Calculated properties

InSbTe (Pnma, no. 62) | rev-vdW-DF2 | heat of formation -0.19 eV atom⁻¹
AgCd3 (Fm-3m, no. 225) | r2SCAN | heat of formation 0.01 eV atom⁻¹ [observed: AgCd3 (P63/mmc): formation enthalpy -20.6 kJ/mol (298 K)]
CuGa4 (I4/mmm) | vdW-DF-cx | heat of formation -0.03 eV atom⁻¹
Al3GeNi2 (Pnma, no. 62) | r2SCAN | heat of formation -0.44 eV atom⁻¹
RuTe2 (Pa-3) | r2SCAN | heat of formation -0.39 eV atom⁻¹ [observed: formation enthalpy -121.1 kJ/mol (powder, 298.15 K, Knudsen effusion mass spectrometry at 860-1030 K)]
Ba3O6W (P-1, no. 2) | r2SCAN+U | heat of formation -2.92 eV atom⁻¹
Sn2Te5Y5 (I4/mmm, no. 139) | r2SCAN | heat of formation -1.38 eV atom⁻¹
Sm2Mo3O12 (Pba2) | r2SCAN+U | heat of formation -2.61 eV atom⁻¹ [observed: formation enthalpy -4276 kJ/mol (orthorhombic)]